DFT results

Compound & Space group & Case & Method & Remark & Result & experiment \\
\hline
palladium boride PdB & Cmcm & - & PBEsol+DMFT & - & largest persistent d-electron local moment in the paramagnet 0.028 μ_B; largest instantaneous d-shell magnetic moment 0.858 μ_B; quasiparticle mass enhancement 1.037 & - \\
HfNb3Sn2 & Amm2 & - & r²SCAN & - & formation energy -0.21 eV/atom & - \\
MgRbCl3 & Pm-3m & - & vdW-DF-cx & - & volume per atom 25.3 Å³/atom & MgRbCl3 (P63/mmc): volume 25.54 Å³/atom (diffraction) \\
Ta₂Rh intermetallic & I4/mcm & - & PET-OMat-S (machine-learned potential) & - & lowest Γ-point phonon frequency excluding acoustic modes (imaginary reported as negative) 71.66 cm⁻¹ & - \\
magnesium lead iodide Mg₂PbI₆ & C2/m & - & r²SCAN+rVV10 & without LO-TO splitting & highest Γ-point phonon frequency 234 cm⁻¹ & - \\
cadmium mercury zinc telluride CdHg₃Zn₄Te₈ & P3m1 & - & GW (G₀W₀@r²SCAN) & - & theoretical bandgap 0.81 eV & - \\
Al₄N₂PSb & Pm & - & GGA-PBEsol & - & volume per atom 16.1 Å³/atom & - \\
BrCl₅GaLuRb₂ & P1 & - & HSE & - & theoretical bandgap 4.76 eV & - \\
NbNi₂ intermetallic & Fd-3m & - & HSEsol & - & DOS within ~0.2 eV of EF 1.353 states/eV per atom & - \\
Cu2CdSiSe4 & Pmn21 & +1% uniaxial strain along [100] & HSE & - & longest center-to-vertex distance in the Si coordination polyhedron 2.297 angstrom; mean lateral strain ε_lat -0.328 % & - \\
LiSrP & P4/nmm & - & PET-OMat-S (machine-learned potential) & - & K0 44 GPa & - \\
MgPt₂Cd intermetallic & I4/mmm & - & GGA-PBEsol & - & Debye temperature from elastic constants 284.3 K & - \\